DFT results

Al₃PAsSb [#156] by PBEsol+D3(BJ) → heat of formation -0.25 eV/atom
GaNbF₃ [#221] by SevenNet-l3i5 (machine-learned potential) → volume 16.8 Å³/atom
Rb₂SiH₆ [#225], -1% biaxial strain in the (111) plane by PBEsol → harmonic mean of the directional hole effective masses 1.230 m_e, ΔE vs. the undeformed cell 0.815 meV/atom, average in-plane normal stress (+ tensile, − compressive) -0.416 GPa
SnMn₃ [#194] by HSE06 → net magnetic moment μ 2.64 μB/atom
Mn₂Na₃AsO₆ [#12] by r2SCAN → net magnetic moment μ 0.00 μB/atom
ZrGe [#194] by r2SCAN → electronic DOS in a window of about ±0.2 eV centered on the Fermi energy 0.333 states/eV per atom, average electron speed at the Fermi level 4.935 10⁵ m/s
CClN [Pmmn] by SevenNet-l3i5+D3(BJ) (machine-learned potential) (remark: doubtful: it relaxed to a cell whose proportions differ from the given one's by over 8%) → volume 18.9 Å³/atom; vs measured: volume 21.63 Å³/atom (diffraction)
ErRu2GaC [Cmcm] by r2SCAN → electronic DOS in a window of about ±0.2 eV centered on the Fermi energy 1.086 states/eV per atom, spin polarisation in the vicinity of the Fermi level -31.64 %, highest spin moment of any atom 2.862 Bohr magnetons
Sr2CaRhS6 [P21/c] by r2SCAN → bulk modulus 60 GPa
LaFCl₂ [#160] by PBEsol+D3 (remark: doubtful: it relaxed to a cell whose proportions differ from the given one's by over 8%) → conduction-band effective mass 8.12 m_e
Ca3ScAu4 [P4/mmm], -1.5% biaxial strain in the (001) plane by r2SCAN (remark: doubtful) → ΔE vs. the undeformed cell 2.712 meV/atom
Hg₄CoY₅ [#123], at 2 GPa by PBEsol+DMFT → largest screened d-shell local moment in the paramagnetic phase 0.694 Bohr magnetons, maximum equal-time d-shell moment 1.579 Bohr magnetons, effective mass enhancement 1.299
ZrNiSi3 [Cmmm] by HISS+SOC → volume 14.6 Å³/atom
Br [#12] by AFQMC → E_coh per atom 1.364 eV/atom; vs measured: Br (solid, Cmce): cohesive energy 1.22 eV per atom (heat of sublimation)
Zn₄PdPt₅ [#123] by PBEsol → electronic DOS in a window of about ±0.2 eV centered on the Fermi energy 0.433 states/eV per atom
FeAl [Pnma] by r2SCAN → electronic DOS in a window of about ±0.2 eV centered on the Fermi energy 0.504 states/eV per atom, spin polarisation in the vicinity of the Fermi level -44.99 %, highest spin moment of any atom 2.465 Bohr magnetons; vs measured: FeAl (Pm-3m): ordered moment 0 μB (for Fe)
AuCs [#221], at 4 GPa by GW (G0W0@PBE) → computed Eg^dir 1.634 eV
GaFe [#221] by SevenNet-0 (machine-learned potential) → bulk modulus 113 GPa
SnZrPb₂O₆ [#25], +2% biaxial strain in the (001) plane by HSE06 → largest Sn–ligand distance in the first coordination shell 2.117 angstrom, strain component in the direction normal to (001) -1.569 %
α-PbO2-type SnO₂, -1.2% uniaxial strain along [001] by rVV10 → computed Eg^dir 1.421 eV; vs measured: SnO2 (Pbcn): band gap 3.74 eV (film, optical transmission)
CdAu₂SiS₃Te [#8] by B3LYP → computed energy band gap 1.33 eV
C₂H₉N₄O₄As [#9], at 1.5 GPa by r²SCAN+D3(BJ) → computed energy band gap 5.31 eV
Al₂Ca₂Te₅ [#164], -0.8% biaxial strain in the (0001) plane by rev-vdW-DF2 → computed energy band gap 0.36 eV
TaGe [P63/mmc] by r2SCAN (remark: doubtful) → average electron speed at the Fermi level 3.855 10⁵ m/s
Ni₄HfS₄ [#121], +0.5% biaxial strain in the (110) plane by HSE06 → electronic DOS in a window of about ±0.2 eV centered on the Fermi energy 0.570 states/eV per atom, ΔE vs. the undeformed cell 0.191 meV/atom, average in-plane normal stress (+ tensile, − compressive) 0.411 GPa
NaCrSe2 [P-3m1], at 1.5 GPa by r²SCAN+SOC → net magnetic moment μ 0.75 μB/atom; vs measured: NaCrSe2 (R-3m) at ambient pressure: saturation moment per atom 0.75 μB (single crystal, in a saturating field, 2 K, SQUID magnetometry)
Ga₂CuPS₂ [#119] by PET-MAD-S 1.6 (machine-learned potential) → heat of formation -0.65 eV/atom
Sc₂O₃ [#167] by r2SCAN → total energy with respect to the Pbca structure -19.33 meV/atom
Al₄GaSc₃N₈ [#8], +1% biaxial strain in the (010) plane by GW (G0W0@r²SCAN) → computed Eg^dir 4.503 eV
211 MAX phase AlNb₂C, +3.6% uniaxial strain along [11-20], other dimensions held by r2SCAN → mean nearest-neighbor separation 2.360 angstrom, minimum first-shell coordination distance d_min of C 2.182 angstrom, largest C–ligand distance in the first coordination shell 2.213 angstrom
YZr₂Se₄ [#10] by PBEsol → heat of formation -1.52 eV/atom
Ruddlesden-Popper ZrBa₂O₄ by r2SCAN → median of the energy distribution of optical transitions 8.846 eV